First-principles data

We ran HSE06+D3(BJ) on orthorhombic molybdenum hexafluoride (+1.5% uniaxial strain along [001], other dimensions held) and found that its calculated minimum direct energy gap is 5.793 eV.
When HgCdAu4Br8 [No. 38] is calculated with ωB97X, the calculated minimum direct energy gap is 7.067 eV and the median optical transition energy is 12.27 eV.
We ran DFT (PBEsol) on LiPbSeF [No. 129] and found that its calculated minimum direct energy gap is 1.317 eV.
We ran DFT (PBEsol) on CdMgSTe [No. 160] and found that its calculated minimum direct energy gap is 0.325 eV.
When HfCs2F4Br2 [No. 12] (+3% biaxial strain in the (001) plane) is calculated with DFT-LDA, the calculated minimum direct energy gap is 4.675 eV.
When a 2D sheet of InSiTe3 is calculated with HSEsol, the calculated minimum direct energy gap is 1.466 eV and the direction-averaged hole mass mh (harmonic mean) is 0.326 m0.
When ordered In0.25Ga0.75Se [No. 160] is calculated with HSE06+D3, the calculated minimum direct energy gap is 1.487 eV.
We ran DFT-LDA on C28H30O2S2 [P-1] (at 2 GPa) and found that its calculated minimum direct energy gap is 0.600 eV.
When ordered BaSe0.5Te0.5 [No. 129] is calculated with DD-PBE0, the calculated minimum direct energy gap is 2.519 eV.
We ran MS2 on MgCd3S2Te2 [No. 25] (+1.6% biaxial strain in the (100) plane, other dimensions held) and found that its calculated minimum direct energy gap is 1.078 eV.
When Sb2Se2Te [No. 166] (at 1 GPa) is calculated with HSE06+D3, the calculated minimum direct energy gap is 0.703 eV.
We ran HSE06 hybrid DFT on IrCo3Li4Te8 [No. 166] and found that its calculated minimum direct energy gap is 0.820 eV.
When ordered In0.5Al0.5N [No. 164] is calculated with HISS, the calculated minimum direct energy gap is 3.294 eV and the direction-averaged hole mass mh (harmonic mean) is 0.910 m0. Experiment gives In0.5Al0.5N (alloy, wurtzite, P63mc) an optical gap of 2.56 eV (film, sputtered on sapphire, degenerate n-type 10^20-10^21 cm-3, Burstein-Moss shifted).
When GaLaN2 [No. 152] (-2.4% uniaxial strain along [0001]) is calculated with mBJ, the calculated minimum direct energy gap is 3.541 eV.
We ran r²SCANh on K2ScTlI6 [R3] and found that its calculated minimum direct energy gap is 3.304 eV.
We ran r²SCANh on In6P3AsSb2 [P3m1] (remark: doubtful: the run may have ended in a false, metastable or unconverged electronic or spin state) and found that its calculated minimum direct energy gap is 0.224 eV.
We ran HSE06 hybrid DFT on Sn2Pb4STe5 [No. 156] and found that its calculated minimum direct energy gap is 0.652 eV.
We ran M06-SX on CsCl-type strontium telluride [No. 221] (at 1 GPa) and found that its calculated minimum direct energy gap is 1.029 eV, its direction-averaged hole mass mh (harmonic mean) is 0.268 m0 and its median optical transition energy is 5.545 eV. As measured, SrTe (Fm-3m) at ambient pressure has a smallest direct gap of 3.6 eV (optical spectroscopy).
We ran HSE06 hybrid DFT on HfCdMgO4 [No. 74] (on the lattice of MgZnHfO4) and found that its calculated minimum direct energy gap is 4.812 eV.
We ran RS-DDH on H2TaNbO6 [R3] and found that its calculated minimum direct energy gap is 4.418 eV.
When Al3PAsSb [No. 156] is calculated with PBEsol+D3(BJ), the calculated minimum direct energy gap is 0.771 eV.
When AuCs5Cl4 [No. 12] is calculated with HSE03, the calculated minimum direct energy gap is 3.899 eV.
When lithium cyanide (LiCN) [No. 62] (+1.2% shear strain between [001] and [010]) is calculated with HSE06 hybrid DFT, the calculated minimum direct energy gap is 7.402 eV, the strain energy per atom is 0.013 meV/atom and the shearing stress (τ) is 0.046 GPa.
We ran PBEsol0 on lead telluride (PbTe) [No. 194] (+2% uniaxial strain along [0001]) and found that its calculated minimum direct energy gap is 1.143 eV and its median optical transition energy is 3.218 eV. Experimentally, unstrained PbTe (rocksalt, Fm-3m) has a smallest direct gap of 0.32 eV (300 K).
We ran HSE06 hybrid DFT on SnGeSi2O8 [Pm] (on the lattice of TiGeSi2O8) and found that its calculated minimum direct energy gap is 4.910 eV and its direction-averaged hole mass mh (harmonic mean) is 1.324 m0.
When C18H14O2S2 [No. 2] (at 2 GPa) is calculated with HSE06+D3(BJ), the calculated minimum direct energy gap is 1.673 eV and the direction-averaged hole mass mh (harmonic mean) is 1.460 m0.
We ran GW (G0W0@r²SCAN) on chalcopyrite zinc silicon phosphide (-1.6% biaxial strain in the (110) plane) and found that its calculated minimum direct energy gap is 1.865 eV. Measurements on unstrained ZnSiP2 (I-42d) find a smallest direct gap of 2.96 eV (298 K).
When Na2BeGeP2 [P3m1] (on the lattice of Na2BeGeAs2) is calculated with DFT (PBEsol), the calculated minimum direct energy gap is 1.163 eV.
When zirconium germanate (ZrGeO4) [No. 65] is calculated with GW (G0W0@PBE), the calculated minimum direct energy gap is 2.838 eV.
We ran CAM-B3LYP on lithium disulfide (LiS) [No. 194] and found that its calculated minimum direct energy gap is 5.254 eV.
We ran HSE06 hybrid DFT on ZnMgGeSiAs4 [No. 82] and found that its calculated minimum direct energy gap is 1.733 eV.
We ran M06 on ScGa2B3N6 [No. 189] and found that its calculated minimum direct energy gap is 3.597 eV.